CaAl2C2 (P-3m1), under biaxial strain of -1.2% in the (0001) plane / hybrid DFT (HSE06) / theoretical bandgap 1.60 eV
SrPdO3 (C2/m), same cell size and shape as BaPdO3 / DFT-PBEsol / theoretical bandgap 1.30 eV
Na2LiIrBr6 (P-3m1) / DFT-PBEsol / theoretical bandgap 1.63 eV
ScSbO4 (P21/c) / DSH / theoretical bandgap 5.31 eV
Ta4ON (I-4m2), same cell size and shape as Ta4CN / hybrid DFT (HSE06) / theoretical bandgap 0.00 eV
ordered Hf0.75Zr0.25IrAs (P-43m) / BEEF-vdW / theoretical bandgap 0.00 eV
CuTaAl6 (P4/mmm) / HISS / theoretical bandgap 0.00 eV
Cs2SnBrCl3I2 (Fmm2) / DD-RSH-CAM / theoretical bandgap 3.46 eV
ordered Mo0.75W0.25 (Pm-3n), same cell size and shape as Ta3W / HSEsol+SOC / theoretical bandgap 0.00 eV
AcAg2BSeS3 (P1) / DD-PBE0 / theoretical bandgap 1.35 eV
W2TiSi2C5 (R3m), uniaxial [0001] strain of +3% / hybrid DFT (HSE06) / theoretical bandgap 0.00 eV
ordered Mg1.5Cd0.5OS (C2), same cell size and shape as Mg3ZnO2S2 / DSH / theoretical bandgap 4.02 eV
CsAgAsCl6 (C2), uniaxial [001] strain of +0.5% / DFT-PBEsol / theoretical bandgap 0.00 eV
KHI2 (I4/mcm) / DFT (LDA) / theoretical bandgap 3.69 eV
Si2CGe (P-4m2), uniaxial [100] strain of -1% / hybrid DFT (HSE06) (remark: doubtful) / theoretical bandgap 0.25 eV
Zr2PtH2 (I4/mmm) / revTPSS / theoretical bandgap 0.00 eV
Mg4HgSSe4 (R3m) / MN15 / theoretical bandgap 2.97 eV
MgAl2Si2 (P-3m1) / DFT-PBEsol / theoretical bandgap 0.00 eV
Sr2YAuO6 (Fm-3m), same cell size and shape as Ba2YAuO6 / hybrid DFT (HSE06) / theoretical bandgap 3.31 eV
ScInSb2S6 (R3m), +3% (0001) biaxial strain, out-of-plane dimension fixed / rVV10 / theoretical bandgap 0.63 eV
Na2BaSnBr6 (R3) / DFT (r2SCAN) / theoretical bandgap 3.78 eV
K2PdS2 (Cmc21) / revPBE0 / theoretical bandgap 3.04 eV
CaSb2TiO6 (R3) / PBEsol+U / theoretical bandgap 2.58 eV
Bi2Se3 (C2/m) / HSE06+D3(BJ) / theoretical bandgap 0.85 eV; vs experiment: Bi2Se3 (rhombohedral alpha, R-3m): band gap 0.35 eV